First-principles data

With TPSS, we obtain for L21 SnCoCu2 a density of states within about 0.2 eV of the Fermi energy of 0.655 states/eV per atom, a mean Fermi velocity ⟨vF⟩ of 3.947 10⁵ m/s, a DOS spin polarization near EF of -49.41 % and a maximum site-projected spin moment of 1.364 μ_B.
Calculations on VHfTa2Si2 in Amm2 (at 6 GPa) with PET-OMat-S (machine-learned potential) yield an average volume per atom of 15.8 Å³ per atom.
With SevenNet-0 (machine-learned potential), we obtain for silicon(IV) oxide (SiO2) in I4_1/amd an average volume per atom of 8.7 Å³ per atom. Experiment gives SiO2 (P3221) a volume of 13.03 Å³/atom (diffraction).
Calculations on Ruddlesden–Popper Nb2SrLi2O7 in Cmcm ((001) biaxial strain, ε = -0.75%) with GGA-PBE yield a longest O–X distance (X = first-shell neighbor) of 2.177 Å and a strain component in the direction normal to (001) of 0.498 %.
With DFT-LDA, we obtain for Cd6STe5 in P-4m2 an electron band mass of 0.04 m_e.
Calculations on cubic vacancy-ordered double perovskite rubidium hexaiodostannate(IV) with GGA-PBE yield a length of lattice vector a of 11.88 Å, a volumetric mass density of 4.165 g cm⁻³, a mean nearest-neighbour distance of 3.192 Å, a distance from iodine to the closest atom in its first coordination shell of 2.904 Å and a longest I–X distance (X = first-shell neighbor) of 2.904 Å. In the lab, it shows a = 11.6 Å (K2PtCl6 type).
Calculations on TaWTe4 (tantalum tungsten telluride) in P-6m2 with rVV10 yield an elastic constant C33 of 49.05 GPa, an elastic constant C44 of 14.42 GPa and a Poisson's ratio (Voigt–Reuss–Hill average) of 0.243.
With DFT-LDA, we obtain for PtAg2Au3 intermetallic in P4mm a volumetric mass density of 17.23 g cm⁻³, a mean nearest-neighbour distance of 2.811 Å, a length of lattice vector a of 2.826 Å, a cell parameter along the c axis of 12.09 Å and a mean first-shell distance ⟨R⟩ for the Au site of 2.911 Å.
With SevenNet-l3i5 (machine-learned potential), we obtain for WSbO5 in Pnma (remark: without LO-TO splitting) a highest phonon wavenumber at q = 0 (without LO–TO splitting) of 962 cm-1.
With GGA-PBEsol, we obtain for titanium orthosilicate (TiSiO4) in P2 a length of lattice vector a of 5.822 Å, a lattice constant b of 5.333 Å, a cell parameter along the c axis of 9.237 Å, a volumetric mass density of 2.431 g cm⁻³, a mean nearest-neighbour distance of 1.676 Å and a β (conventional cell) of 90.10 °.
With HSE06@PBE, we obtain for ordered Mg0.75Zn0.25O in P-6m2 a calculated smallest direct gap of 4.438 eV.
With MACE-MPA-0 (machine-learned potential), we obtain for Ta4PBr in P4mm an E_form of -0.30 eV atom⁻¹.
With MACE-MPA-0 (machine-learned potential), we obtain for Mn2FeZnC (manganese iron zinc carbide) in P4/mmm an elastic constant C44 of 79.53 GPa, a Poisson's ratio (Voigt–Reuss–Hill average) of 0.265, a longitudinal wave velocity of the polycrystalline aggregate of 6.273 km/s, a vt (polycrystal) of 3.548 km/s and a ΘD (elastic) of 520.6 K.
With DFT-LDA, we obtain for Co2PtPd3Ni6 intermetallic in Pmm2 a magnetization M of 0.75 μ_B/atom.
With GGA-PBE, we obtain for Mn2Ni2Au2Ge7 in C2/m a length of lattice vector a of 13.64 Å, a lattice constant b of 3.866 Å, a cell parameter along the c axis of 8.605 Å and a β (conventional cell) of 108.8 °.
Calculations on Cd4SSeTe2 in P3m1 ((0001) biaxial strain, ε = +1.5%) with r²SCAN yield a calculated band gap of 0.66 eV.
With HSE, we obtain for gallium mononitride (GaN) in P6_3/mmc (at 10 gigapascals) a calculated band gap of 3.23 eV. Experimentally, GaN (hexagonal, P63mc) at ambient pressure has a band gap of 3.44 eV (298 K).
Calculations on PtNiSi2 (platinum nickel silicide) in Pmc2_1 with GGA-PBEsol yield a density of states within about 0.2 eV of the Fermi energy of 0.232 states/eV per atom.
With HSE06@PBE, we obtain for In3GaP4 in P-4m2 a calculated band gap of 1.29 eV. As measured, In0.75Ga0.25P (P63mc) has a band gap of 1.6 eV (nanostructure, 10 K, photoluminescence assigned to band-to-band emission).
With r²SCAN, we obtain for ScCu2GaO4 in P-3m1 (-0.8% uniaxial strain along [0001]) a calculated band gap of 1.43 eV.
Calculations on YRu3Si2 (yttrium ruthenium silicide) in P6/mmm ((0001) biaxial strain, ε = -3%) with GGA-PBE (remark: doubtful: the k-mesh, or the interpolation on it, may be too coarse) yield a density of states within about 0.2 eV of the Fermi energy of 0.914 states/eV per atom.
Calculations on CsAgP2S6 in Imm2 with PET-OMat-S+D3(BJ) (machine-learned potential) (remark: doubtful: it relaxed to a cell whose proportions differ from the given one's by over 8%) yield a lowest zone-center optical phonon frequency (negative if imaginary) of -42.62 cm-1.
With GGA-PBE, we obtain for PtPdAuIn in Pmm2 an average volume per atom of 17.2 Å³ per atom.
With r²SCAN, we obtain for marcasite-type nickel diantimonide (remark: without LO-TO splitting) a highest phonon wavenumber at q = 0 (without LO–TO splitting) of 240 cm-1.